Simulation summary

formula  symmetry  system  theory  volume [Å³/atom]  lab value
Cu2ZnSiSe3S  P1  -  r2SCAN meta-GGA  20.3  -
PbCrO(BO3)  Pnma  -  HSE06 hybrid DFT  12.3  volume = 12.00 Å³/atom (diffraction)
Mg2AgIn8  P4/mmm  -  r2SCAN meta-GGA  24.4  -
Re2Co3Al  Cmmm  no spin  r2SCAN meta-GGA  12.2  -
Al2SiTe  I-42d  -  r2SCAN+rVV10  26.2  -
NaInO2  R-3m  -  r2SCAN meta-GGA  12.3  -
NaAgGa2O4  I-4  -  r2SCAN meta-GGA  13.2  -
KMnI3  P21/c  -  HSE06 hybrid DFT  49.2  -
BaCd2O3  Cmcm  -  HSE06 hybrid DFT  17.1  -
MnPt5  Cmmm  -  r2SCAN meta-GGA  15.1  -
spinel MnRh2O4  -  -  HSE06 hybrid DFT  11.3  -
InV2O6  C2/m  -  r2SCAN meta-GGA  11.4  -
Li2Cd2O3  C2/m  -  r2SCAN meta-GGA  11.8  -
FeCoPd6  P4/mmm  -  r2SCAN meta-GGA  14.3  -
NaHoCl4  P-1  -  r2SCAN+rVV10  24.1  -
Li3Ho5S8  R-3m  -  r2SCAN meta-GGA  20.0  -